{"compound": "CdNa2Pb", "space_group": "F-43m, no. 216", "method": "r2SCAN meta-GGA", "cell volume per atom [Å³ per atom]": 25, "lab value": "volume = 25.22 Å³/atom (diffraction)"}
{"compound": "GaSi3Ti2", "space_group": "Amm2, no. 38", "method": "r2SCAN meta-GGA", "cell volume per atom [Å³ per atom]": 15}
{"compound": "La2MoO6Zn", "space_group": "P-1, no. 2", "method": "r2SCAN+U", "cell volume per atom [Å³ per atom]": 13}
{"compound": "Ag6Ga3Mg2", "space_group": "P-1, no. 2", "method": "r2SCAN meta-GGA", "cell volume per atom [Å³ per atom]": 18}
{"compound": "La2NbIr4Si3", "space_group": "P-4m2", "method": "r2SCAN meta-GGA", "cell volume per atom [Å³ per atom]": 18}
{"compound": "MoNb2Si2", "space_group": "P4/mbm, no. 127", "method": "r2SCAN meta-GGA", "cell volume per atom [Å³ per atom]": 15}
{"compound": "Pd6PtZn", "space_group": "Fm-3m", "method": "r2SCAN meta-GGA", "cell volume per atom [Å³ per atom]": 15}
{"compound": "MnCoPd6", "space_group": "P4/mmm", "method": "r2SCAN meta-GGA", "cell volume per atom [Å³ per atom]": 15}
{"compound": "ScCrRh4Al2", "space_group": "P4/mmm", "method": "r2SCAN meta-GGA", "cell volume per atom [Å³ per atom]": 14}
{"compound": "C7H9ClN4O", "space_group": "P-1", "method": "r2SCAN+rVV10", "cell volume per atom [Å³ per atom]": 9, "lab value": "volume = 9.96 Å³/atom (298 K, diffraction)"}
{"compound": "K4U3TiN8", "space_group": "C2", "method": "r2SCAN meta-GGA", "cell volume per atom [Å³ per atom]": 16}
{"compound": "Au15Ca2Pd2", "space_group": "R-3m, no. 166", "method": "r2SCAN meta-GGA", "cell volume per atom [Å³ per atom]": 19}
{"compound": "Fe7Ir", "space_group": "Im-3m, no. 229", "method": "r2SCAN meta-GGA", "cell volume per atom [Å³ per atom]": 12}
{"compound": "CaCo2PSi", "space_group": "I4mm, no. 107", "method": "r2SCAN meta-GGA", "cell volume per atom [Å³ per atom]": 14}
{"compound": "ClNpO", "space_group": "R-3m, no. 166", "method": "r2SCAN+rVV10", "cell volume per atom [Å³ per atom]": 21}
{"compound": "Cs2HoNp3O12", "space_group": "R-3m", "method": "r2SCAN meta-GGA", "cell volume per atom [Å³ per atom]": 19}
{"compound": "La2N3Ta", "space_group": "C2/c, no. 15", "method": "r2SCAN meta-GGA", "cell volume per atom [Å³ per atom]": 17}
{"compound": "Tl2AgBr3Cl", "space_group": "Amm2", "method": "r2SCAN+rVV10", "cell volume per atom [Å³ per atom]": 33}
{"compound": "Cl2O3Sb2Zn", "space_group": "Pnma, no. 62", "method": "r2SCAN+rVV10", "cell volume per atom [Å³ per atom]": 19, "lab value": "volume = 19.29 Å³/atom (298 K, diffraction)"}
{"compound": "ScPt2Si2", "space_group": "P4/nmm", "method": "r2SCAN meta-GGA", "cell volume per atom [Å³ per atom]": 16}
{"compound": "dyscrasite (Ag3Sb)", "space_group": "Pmm2, no. 25", "method": "r2SCAN meta-GGA", "cell volume per atom [Å³ per atom]": 20, "lab value": "volume = 18.93 Å³/atom (diffraction)"}
{"compound": "LaMg14Al", "space_group": "P-6m2", "method": "r2SCAN meta-GGA", "cell volume per atom [Å³ per atom]": 24}
{"compound": "Ag4In2La3", "space_group": "C2/m, no. 12", "method": "r2SCAN meta-GGA", "cell volume per atom [Å³ per atom]": 26}
{"compound": "PdRuSc4", "space_group": "P4/mmm, no. 123", "method": "r2SCAN meta-GGA", "cell volume per atom [Å³ per atom]": 20}